* BST 50/50 (BaSrTi2O6) (#8), +1.5% (001) biaxial strain: DFT (PBE) me* 0.81 mₑ
* HfGe3Si2N8 (#6): PET-MAD-S 1.6 (machine-learned potential) cell volume per atom 12 Å³/atom
* InGaSSe, sheet, +3% biaxial strain in its plane: DFT-LDA elastic strain energy 13.31 meV per atom, average in-plane stress σ2D (+ tensile, − compressive) 2.361 N/m
* SnSi7C8 (Pm): DFT (PBE) polycrystalline longitudinal elastic wave velocity vl 10.42 km s⁻¹, transverse sound velocity vt of the polycrystalline aggregate 6.520 km s⁻¹, Debye temperature from elastic constants 956.6 K
* AgNa3O2 (#166): DFT (PBEsol) lowest Γ-point phonon frequency excluding acoustic modes (imaginary reported as negative) -71.90 cm-1, ⟨ε∞⟩ 3.656, polarization-averaged long-wavelength refractive index 1.912
* manganese monosulfide (MnS) (#119), +1% (001) biaxial strain: HSE06 hybrid DFT net magnetic moment μ 0.0 μ_B/atom
* PtTeSe (P3m1): r2SCAN meta-GGA density of electronic states g(E) within roughly 0.2 eV on either side of the Fermi level 0.295 states/eV per atom, ⟨vF⟩ 5.444 10⁵ m/s
* α-germanium(II) telluride: PET-MAD-S 1.6 (machine-learned potential) arithmetic mean of the Voigt and Reuss shear moduli 24.31 GPa, Young's modulus (Voigt–Reuss–Hill average) 57.83 GPa, C11 83.33 GPa, C12 14.94 GPa, C13 19.31 GPa, C33 31.73 GPa [observed: shear modulus = 20 GPa (resonant ultrasound spectroscopy at room temperature), Young's modulus = 50.9 GPa (resonant ultrasound spectroscopy at room temperature)]
* AuCuMn2Sb2 (Cm), -0.5% uniaxial strain along [001]: MACE-MPA-0 (machine-learned potential) elastic strain energy 0.083 meV per atom, σ (uniaxial, tension positive) -0.257 GPa
* K2NiF4-type SRO214, sheared by +1.5% between the [100] and [001] axes: PET-OMat-S (machine-learned potential) elastic strain energy 0.568 meV per atom, shearing stress (τ) 0.893 GPa
* K2CaC2O6 (#166), +3% (0001) biaxial strain: PBEsol+D3 me* 0.98 mₑ
* NaVS3 (#161): DFT (PBEsol) ρ_calc 2.984 g/cm³, mean distance to the closest neighbouring atom 2.273 Å, lattice parameter along the a axis 6.469 Å, cell parameter along the c axis 15.67 Å, mean V-site bond distance (CN = 6) 2.363 Å
* rutile titanium(IV) oxide, uniaxial strain ∥ [110]: +3%: DFT (PBEsol) lattice parameter along the a axis 4.671 Å, cell parameter along the c axis 2.914 Å, ρ_calc 4.173 g/cm³, mean distance to the closest neighbouring atom 1.943 Å, shortest center-to-vertex distance in the Ti coordination polyhedron 1.932 Å, first-shell Ti bond distance (max.) 2.044 Å [observed: unstrained TiO2 (rutile, P42/mnm): a = 4.58, c = 2.95 Å, density = 4.17 g/cm³]
* GeSi9 (#8): PET-MAD-S 1.6 (machine-learned potential) cell volume per atom 20 Å³/atom
* ZrNbFe4 (#216): LAK (remark: doubtful: it includes the strain energy of another functional's geometry) formation enthalpy 0.1 eV/atom
* HfTi3O8 (#71): DFT (PBE) formation enthalpy -3.1 eV/atom
* TiAgPt2 (#123): PET-OMat-S (machine-learned potential) lowest Γ-point phonon frequency excluding acoustic modes (imaginary reported as negative) 84.42 cm-1
* rock-salt carborundum: DFT (PBEsol) density of electronic states g(E) within roughly 0.2 eV on either side of the Fermi level 0.140 states/eV per atom, energy difference ΔE with respect to the P3m1 phase 657.8 meV per atom
* PtLi4 (#229): DFT (PBE) cell volume per atom 20 Å³/atom
* IrCo5 (Amm2), at 6 GPa: r2SCAN+rVV10 net magnetic moment μ 1.6 μ_B/atom
* BaAl2ZrO6 (R32), at 1.5 GPa: DFT (PBE) calculated band-gap energy 3.1 eV
* TiPtSi (#62), +3% (001) biaxial strain: DFT (PBEsol) cell volume per atom 15 Å³/atom
* AlB5P6 (Amm2): r2SCAN+rVV10 cell volume per atom 17 Å³/atom
* Ga3AsSb2 (#44): DFT (PBE) first-shell Ga bond distance (max.) 2.691 Å